DFT results

chalcopyrite AgGaS2 [I-42d], (110) surface, 4.1 Å film / PBE0@PBE / calculated minimum direct band gap 4.464 eV [expt.: bulk AgGaS2 (I-42d): band gap = 2.7 eV]
HfVSe₄ (hafnium vanadium selenide) [No. 12] / rev-vdW-DF2 / average DOS within approximately ±0.2 eV of the Fermi level 0.514 states/eV per atom / spin polarization around the Fermi energy 72.80 % / largest single-site spin moment (m_max) 1.193 Bohr magnetons
MgZn₃O₄ (magnesium zinc oxide) [No. 38], Cu dopant on a Zn site (site 1 of 2), 1 in 12 / DFT (PBE) / M_tot per cell 0.999 Bohr magnetons / largest single-site spin moment (m_max) 0.567 Bohr magnetons
GeO2 [P43212] / r2SCAN meta-GGA / volume 14.7 Å³ per atom [expt.: GeO2 (P42/mnm): volume = 9.23 Å³/atom (diffraction)]
Td-IrTaTe₄, atomically thin sheet, 2 layers / PBE+D3(BJ) / work function Φ 4.30 eV
In₂Al₆Te₂Se₃S₃ [No. 156] / PBE+D3(BJ) / calculated electronic band gap 0.78 eV
In3GaAsSb3 [Pmm2], neutral In-on-Sb antisite (site 2 of 3), 32-atom cell / DFT (PBEsol) / average outward movement of the atoms coordinating the defect site -0.026 angstrom / maximum change in position of a host atom 0.126 angstrom
PbI₂ (lead iodide) [No. 186], neutral I monovacancy (site 3 of 4), 36-atom cell, Pb-rich / SevenNet-0+D3(BJ) (machine-learned potential) / energy of formation 0.34 eV
CoPd, (11-20) film, about 8 Å thick / AM05 / average DOS within approximately ±0.2 eV of the Fermi level 1.175 states/eV per atom / spin polarization around the Fermi energy -85.53 % / largest single-site spin moment (m_max) 2.037 Bohr magnetons
wurtzite AlN [P63mc] / HSE06 hybrid DFT / calculated electronic band gap 5.34 eV [expt.: band gap = 6.28 eV (hexagonal, 0 K)]
TaWO₄ (tantalum tungsten oxide) [No. 65], neutral W monovacancy, 24-atom cell, from the pure elements / r2SCAN meta-GGA / energy of formation 0.26 eV
SiO₂ [No. 33], (010) surface, 10.6 Å film / r2SCAN meta-GGA / conduction band minimum below the vacuum level 3.99 eV [expt.: SiO2 (phase not stated): electron affinity = 0.9 eV]